Simulation summary

| Compound | Symmetry | System | Method | Result | observed |
|---|---|---|---|---|---|
| face-centered cubic Ir | - | - | GFN1-xTB (tight binding) | bulk elastic modulus 211 GPa | bulk modulus = 383 GPa (fcc, powder, 300 K, diamond-anvil cell x-ray diffraction) |
| wurtzite AlN | - | +2% biaxial strain in the (0001) plane | PBEsol | volume per atom 10.8 A^3/atom | unstrained AlN (P63mc): volume = 10.43 Å³/atom (diffraction) |
| YGaN2 | P-4m2 | at 5 GPa | HSE06 | calculated lowest direct bandgap 2.956 eV | - |
| Mg2Te3Zn | I-4m2, no. 119 | - | PET-OMAD-S (machine-learned potential) | C44 18.43 GPa; Poisson's ratio (Hill) 0.337; polycrystalline longitudinal sound velocity 3.629 km s⁻¹; vt (polycrystal) 1.801 km s⁻¹; θD^el 190.6 K | - |